DFT results

| Crystal | Space group | System | Theory | Remark | Result | lab value |
|---|---|---|---|---|---|---|
| AgHS | Aem2 | -1.5% biaxial strain in the (100) plane | HSE06+D3 | - | lowest Γ-point phonon frequency excluding acoustic modes (imaginary reported as negative) 51.43 1/cm | - |
| NaBe4Sb3 | R-3m | - | PET-OMat-S (machine-learned potential) | - | lowest Γ-point phonon frequency excluding acoustic modes (imaginary reported as negative) -38.37 1/cm | - |
| Ta2MoSe4Te2 | P3m1 | -3.6% uniaxial strain along [11-20], other dimensions held | MS1 | - | DOS near E_F (about ±0.2 eV) 0.606 states/eV per atom | - |
| gallium(III) selenide (Ga2Se3) | I4_1md | -1.2% biaxial strain in the (001) plane | r²SCAN+D3(BJ)-ATM | - | ⟨ε_∞⟩ 5.536; mean long-wavelength refractive index 2.353; double refraction (n_e − n_o) -0.058 | unstrained Ga2Se3 (F-43m): refractive index = 2.7 (Wemple-DiDomenico fit to the index from reflectance below the gap); unstrained Ga2Se3 (phase not stated): electronic permittivity = 8.9 |
| rutile VO2 | P42/mnm | at 2.5 GPa | HSE06 hybrid DFT | - | average volume per atom 9.6 Å^3/atom | VO2 (P42/mnm) at ambient pressure: volume = 9.77 Å³/atom (diffraction) |
| SrAu2O4 | I4_1/a | - | r2SCAN meta-GGA | - | mass density 9.216 g cm⁻³; mean nearest-neighbour (NN) spacing 2.093 Å; cell parameter a 6.212 Å; c-axis lattice parameter 10.19 Å; average distance from the Sr site to its 8 nearest neighbors 2.623 Å | a = 6.182, c = 10.17 Å (diffraction) |
| Pd6Au2CdAg3 | I4mm | - | SevenNet-0 (machine-learned potential) | - | bulk modulus 126 GPa | - |
| CrRh | P4/mmm | - | PBEsol+DMFT | - | largest local d moment surviving at long times in the paramagnet 0.770 μB; largest equal-time local magnetic moment of any d shell 2.263 μB; quasiparticle mass enhancement 1.684 | - |
| monoclinic gallium(III) sulfide | Cc | - | M11 | - | computed direct band gap 7.835 eV | band gap = 3.2 eV |
| Mg2Sc3Ag | P4/mmm | - | HSE06 hybrid DFT | - | formation enthalpy -0.13 eV per atom | - |
| tin selenide (SnSe) | Fmm2 | - | HSE06 hybrid DFT | doubtful | computed direct band gap 1.092 eV | SnSe (orthorhombic (GeS-type, Pnma)): smallest direct gap = 1.07 eV (single crystal, 20 K, photoreflectance) |
| LuIn3GaN5 | R3m | - | BLYP | - | average volume per atom 16.2 Å^3/atom | - |